Crystal & Symmetry & System & experiment & Functional & Remark & Result \\
\hline
manganese monogermanide (MnGe) & Pm3̄m, no. 221 & same cell size and shape as MnSi & unstrained MnGe (B20 cubic, P213): ordered moment 1.83 μB (for Mn, 10 K, neutron powder diffraction) & PBEsol & - & density of states within about 0.2 eV of the Fermi level 1.062 states/eV per atom; mean Fermi velocity 3.588 10⁵ m/s; largest spin moment on one atom 0.000 μB; spin polarisation near the Fermi level -53.59 % \\
Cu₂Au₃Ge & Cmmm, no. 65 & - & - & LDA & - & density of states within about 0.2 eV of the Fermi level 0.278 states/eV per atom \\
ScInS2 & P-3m1 & - & - & SG4 & - & density of states within about 0.2 eV of the Fermi level 0.089 states/eV per atom; shear modulus (Hill average) 22.98 GPa; Young's modulus (Hill average) 60.23 GPa; elastic constant C11 91.61 GPa; elastic constant C12 29.66 GPa; elastic constant C13 30.53 GPa \\
Heusler TiCo₂Al & - & - & - & GW (G₀W₀@PBEsol) & - & density of states within about 0.2 eV of the Fermi level 0.393 states/eV per atom; spin polarisation near the Fermi level 99.05 % \\
In₂PbFeCl₆ & R3̄, no. 148 & - & - & PBEsol+SOC & - & density of states within about 0.2 eV of the Fermi level 0.752 states/eV per atom; largest spin moment on one atom 3.408 μB; largest orbital moment on one atom, in size 0.234 μB \\
CaIn₂Sb & P4/mmm, no. 123 & at a pressure of 3 GPa & - & PBEsol & - & density of states within about 0.2 eV of the Fermi level 0.440 states/eV per atom \\
NbAg₅ & P4/mmm, no. 123 & same cell size and shape as ZrAg₅ & - & WC & - & density of states within about 0.2 eV of the Fermi level 0.543 states/eV per atom \\
HfPd2Cu & P4/mmm & - & - & PBEsol & - & density of states within about 0.2 eV of the Fermi level 0.892 states/eV per atom; mean Fermi velocity 2.595 10⁵ m/s \\
Ag₃CuAl₄ & Pmmm, no. 47 & - & - & r2SCAN & - & density of states within about 0.2 eV of the Fermi level 0.331 states/eV per atom \\
Ba₂Au₆In & Fm3̄m, no. 225 & - & - & vdW-DF3-opt2 & doubtful & density of states within about 0.2 eV of the Fermi level 0.263 states/eV per atom \\
FeCo₂Sn & P4/mmm, no. 123 & (001) plane strained biaxially by -0.8% & - & optPBE-vdW & - & density of states within about 0.2 eV of the Fermi level 0.890 states/eV per atom; mean Fermi velocity 2.471 10⁵ m/s; spin polarisation near the Fermi level -53.06 %; largest spin moment on one atom 2.803 μB; energy relative to the unstrained cell 1.016 meV/atom; mean in-plane stress, positive in tension -0.921 GPa \\
InMn₂Rh₃ & P4/mmm, no. 123 & uniaxial strain ε = -0.8% along [001] & - & EV93 & - & density of states within about 0.2 eV of the Fermi level 0.642 states/eV per atom; spin polarisation near the Fermi level 70.88 %; largest spin moment on one atom 3.537 μB \\